Calculated properties

| formula | space group | case | theory | result | measured |
|---|---|---|---|---|---|
| KLi6AsSe2 | P4/nmm | - | HSE06 | calculated least direct gap 2.74 eV | - |
| monoclinic Li<sub>2</sub>CO<sub>3</sub> (lithium carbonate) | Cm | - | HSE06 | calculated least direct gap 7.26 eV | Li2CO3 (C2/c): optical gap = 7.5 eV (roughly, between 7.1 and 7.6 eV by the onset's assumed shape, at 295 K, by reflection electron energy loss spectroscopy) |
| monoclinic LiCuCoF<sub>6</sub> | Pc | - | r2SCAN+U | density 4.23 g/cm³ | - |
| cubic ZnWO<sub>4</sub> (zinc tungstate) | F-43m | - | HSE06 | energy of formation -1.98 eV/atom | ZnWO4 (sanmartinite, P2/c): formation enthalpy = -294.6 kcal/mol, or -2.129 eV/atom (298 K) |
| rhombohedral LuWN<sub>3</sub> | R3c | gap: HSE06, wavelength: 589, thickness: 500 | an independent-particle absorption spectrum (r2SCAN+rVV10, shifted to HSE06's gap) | calculated height of the onset of absorption above the band gap 0.11 eV; spread of the onset of absorption between polarisations 0.05 eV; absorption coefficient at 589 nm 0.00 per μm; limiting solar efficiency of a film 500 nm thick 9.7 %; refractive index at 589 nm 3.59; birefringence at 589 nm 0.570 | - |
| orthorhombic Bi<sub>2</sub>O<sub>2</sub>S (bismuth oxysulfide) | Pnnm | - | rev-vdW-DF2 | net moment 0.00 μB/atom | - |
| trigonal GeSb<sub>4</sub>Te<sub>4</sub> | P-3m1 | - | r2SCAN+rVV10 | density 6.40 g/cm³; energy above competing phases 23 meV/atom; cohesive energy 2.88 eV/atom; states at Fermi level 0.03 per eV per atom | GeSb4Te4 (trigonal): density = 6.507 g/cm³ (calculated from X-ray cell) |
| triclinic Mn<sub>2</sub>Pt<sub>5</sub>O<sub>12</sub> | P-1 | - | r2SCAN+U+rVV10 | largest atomic moment 4.00 μB; magnetisation 0.00 T; lead of parallel spins over the best other order -9 meV per magnetic atom | - |